Calculated properties

1. cubic perovskite PbSnO3 (Pm-3m): PBEsol mean atomic volume 14 Å^3/atom [expt.: PbSnO3 (Fd-3m): volume = 15.39 Å³/atom (diffraction)]
2. TiWN2 (R-3m), at 6 GPa: r2SCAN+rVV10 mean atomic volume 10 Å^3/atom
3. Ge₅N₈Si (Pm), ε_[010] = +0.8%, uniaxial: PET-OMAD-S (machine-learned potential) mean atomic volume 12 Å^3/atom
4. TiTaNb5Ru7 (Amm2), -2% uniaxial strain along [100]: PET-MAD-S 1.6 (machine-learned potential) mean atomic volume 16 Å^3/atom